Calculated properties

DFT (PBE) run on orthorhombic ordered Ba₀.₅Sr₀.₅Zr₀.₅Ti₀.₅O₃ (Pmmm, No. 47) finished: theoretical VBM–CBM gap = 2.34 eV
HSE06@PBE run on PbSnSeTe (R3m), (11-20) surface, 4.4 Å film finished: theoretical VBM–CBM gap = 1.51 eV
DFT (PBEsol) run on (110) zincblende indium bismuthide surface, 9.5 Å thick finished: theoretical VBM–CBM gap = 0.23 eV
DFT (r2SCAN) run on Hf2ZrS6 (C2/m) finished: theoretical VBM–CBM gap = 1.07 eV
DFT (PBEsol) run on WSTe, sheet finished: theoretical VBM–CBM gap = 1.14 eV
HSE06@PBE run on (112̄0) trigonal YNaOS surface (P3m1, No. 156), 4.2 Å thick finished: theoretical VBM–CBM gap = 3.80 eV
DFT-LDA run on (112̄0) trigonal ordered Ga₀.₇₅Al₀.₂₅N surface (P3m1, No. 156), 4.7 Å thick finished: theoretical VBM–CBM gap = 1.41 eV; vs expt.: Ga0.75Al0.25N (alloy, P63mc): band gap 3.95 eV (film, 106 nm, 300 K, spectroscopic ellipsometry)
DFT-LDA run on (100) orthorhombic Si₃Ge₂Sn surface (Imm2, No. 44), 8.0-Å-thick slab passivated with hydrogen finished: theoretical VBM–CBM gap = 0.87 eV
DFT (PBE) run on hexagonal zinc sulphide finished: theoretical VBM–CBM gap = 2.30 eV; vs expt.: band gap 3.91 eV (2H, 2 K, gap at Gamma)
PW91 run on (100) tetragonal In₃As₂Sb surface (I4̄m2, No. 119), 4.4 Å thick finished: theoretical VBM–CBM gap = 1.20 eV
HSE03 run on rhombohedral bismuth chromite (R32, No. 155) finished: theoretical VBM–CBM gap = 1.93 eV; vs expt.: BiCrO3 (C2/c): band gap 2.7 eV (approximate value)
DFT (PBEsol) run on Pb3CdTe4 (R-3m), (11-20) surface, 4.5 Å film finished: theoretical VBM–CBM gap = 1.13 eV